Cs2IBr (space group P4/mmm) (1 + 1 superlattice) was studied in TPSS, where its me* equals 0.32 m₀. WMoN2 (space group P-3m1) (1 + 1 superlattice) was studied in DFT (PBE), where its E_form equals -0.29 eV per atom. Within HSE03, a two-dimensional crystal of SnSiCS (two layers, parallel, Sn over Sn) (remark: doubtful) is found to have a valence band maximum below the vacuum level of 3.60 eV. SnZrSe4 (space group P2/m) was studied in PBE+D3(BJ), where its N(E) within ~0.4 eV of EF equals 0.248 states/eV per atom. A two-dimensional crystal of Sb2SeTe2 (two layers, turned 180°, Se over Te) was studied in HSE06@PBE (remark: doubtful), where its electron affinity (EA) equals 3.81 eV. SnZnSbAs (space group I2_12_12_1) (1 + 1 superlattice) was studied in PET-MAD-S 1.6 (machine-learned potential), where its Voigt–Reuss–Hill shear modulus equals 27.43 GPa, its VRH-averaged elastic modulus E equals 69.81 GPa, its maximum zone-centre vibrational frequency of the computational cell equals 221.4 cm^-1, its Poisson's ratio (Voigt–Reuss–Hill average) equals 0.272, its longitudinal sound velocity vl (polycrystalline) equals 3.959 km s⁻¹ and its transverse sound velocity vt of the polycrystalline aggregate equals 2.214 km s⁻¹. Ta4Si3Ge (space group Pmmm) was studied in DFT (PBEsol), where its mean atomic volume equals 15.7 Å³/atom. A15 GaNb3 (space group Pm-3n) was studied in PET-MAD-S 1.6 (machine-learned potential), where its E_form equals -0.25 eV per atom. Within DFT (r2SCAN), a two-dimensional crystal of Sb2Se2Te (two layers, parallel, Se over Te) is found to have a calculated smallest direct gap of 0.605 eV. Within DFT (PBEsol), Ni4GeSi3 (space group Pm) is found to have an a-axis length of 5.175 Å, a b of 3.361 Å, a lattice parameter c of 5.578 Å, a D_calc of 6.704 g/cm^3, a ⟨dNN⟩ of 2.278 Å and a cell angle beta (conventional cell) of 90.07 °. Sn2ZrRuO6 (space group R3m) was studied in DFT (PBE), where its N(E) within ~0.4 eV of EF equals 0.343 states/eV per atom and its highest spin moment of any atom equals 1.344 Bohr magnetons. Within HSEsol, a sheet of SnBiSbTe4 (two layers, turned 180°, Te over a deeper Te) is found to have a calculated smallest direct gap of 0.703 eV. In experiments on MoSSe (Janus 1H monolayer, P3m1), the optical gap is 1.75 eV (monolayer, 77 K, photoluminescence). MoSSe (space group P-6m2) was studied in PBE+D3(BJ), where its calculated bandgap equals 0.68 eV. CoFe2Ni (space group P-6m2) was studied in PET-OMat-S (machine-learned potential), where its Voigt–Reuss–Hill shear modulus equals 44.76 GPa, its VRH-averaged elastic modulus E equals 120.5 GPa, its elastic tensor component C11 equals 207.1 GPa, its elastic tensor component C12 equals 140.3 GPa, its elastic tensor component C13 equals 61.46 GPa and its elastic tensor component C33 equals 241.5 GPa. Fe2SbTe (space group P-6m2) was studied in DFT-LDA (remark: doubtful: it includes the strain energy of another functional's geometry), where its E_form equals -0.02 eV per atom. Within DFT (r2SCAN), Pb2CSn (space group P3m1) is found to have a D_calc of 8.696 g/cm^3, a ⟨dNN⟩ of 2.436 Å, an a-axis length of 3.613 Å, a lattice parameter c of 9.209 Å and a mean interatomic distance between carbon and its 4 nearest neighbouring atoms of 2.246 Å. A sheet of BiSbTe3 (two layers, turned 180°, Te over a deeper Te) was studied in PBE+D3(BJ), where its a-axis length equals 4.287 Å, its ⟨dNN⟩ equals 3.049 Å, its thickness d from the bottommost to the topmost atom equals 17.77 Å and its distance between the centres of the two layers equals 10.28 Å. Ga2SbAs (space group P-4m2) (3 + 3 superlattice) was studied in DFT (PBE) (remark: doubtful: the k-mesh, or the interpolation on it, may be too coarse), where its Voigt–Reuss–Hill shear modulus equals 31.14 GPa, its VRH-averaged elastic modulus E equals 77.78 GPa, its Poisson's ratio (Voigt–Reuss–Hill average) equals 0.249, its empirically predicted hardness HV equals 4.701 GPa, its longitudinal sound velocity vl (polycrystalline) equals 4.229 km s⁻¹ and its transverse sound velocity vt of the polycrystalline aggregate equals 2.444 km s⁻¹. Sn2SiGe (space group P2/m) (1 + 1 superlattice) was studied in DFT (PBE), where its E_form equals 0.18 eV per atom. A sheet of CdSc2Se4 (two layers, parallel, Se over a deeper Se) was studied in PET-OMat-S+D3(BJ) (machine-learned potential), where its binding energy per unit area between the two layers equals 0.302 J/m2. Within DFT (PBE), VHfO4 (space group P-42_1m) (2 + 2 superlattice) is found to have a net magnetic moment μ of 0.17 μB/atom. In2AgCuS4 (space group P-4m2) (2 + 2 superlattice) was studied in DFT-LDA, where its E_form equals -0.57 eV per atom. Within PET-OMat-S (machine-learned potential), CuCo (space group P4/mmm) (1 + 1 superlattice) is found to have a bulk modulus of 171 GPa. AlSbO4 (aluminium antimonate) (space group P6_3mc) was studied in MS2 (remark: doubtful: it includes the strain energy of another functional's geometry), where its E_form equals -1.98 eV per atom.